WC run on VWN2 (space group P3m1, trigonal) finished: heat of formation = -0.8 eV per atom
DFT-LDA run on FeAlO3 (space group R-3) finished: net magnetic moment μ = 0.0 μB per atom [lab value: FeAlO3 (orthorhombic, Pna21): saturation moment per atom 0.08 μB (powder, approximate, spontaneous magnetization per Fe)]
PET-MAD-S 1.6 (machine-learned potential) run on ZrSiO4 (zirconium orthosilicate) (space group Cmmm, orthorhombic) finished: polycrystalline shear modulus in the Voigt-Reuss-Hill approximation = 136.0 GPa, Hill-averaged Young's modulus = 345.6 GPa [lab value: ZrSiO4 (zircon, I41/amd): shear modulus 98.5 GPa (293 K, resonant ultrasound spectroscopy), Young's modulus 165 GPa (ceramic, 298 K)]
GGA-PBEsol run on Sn2Ir2Ho (space group I4/mmm, tetragonal), fixed HoFe2Sn2 cell finished: mean density of states in a window of roughly ±0.2 eV centred on E_F = 1.189 states/eV per atom, spin polarization near the Fermi level = -58.95 %, largest local magnetic moment (spin contribution) = 3.476 Bohr magnetons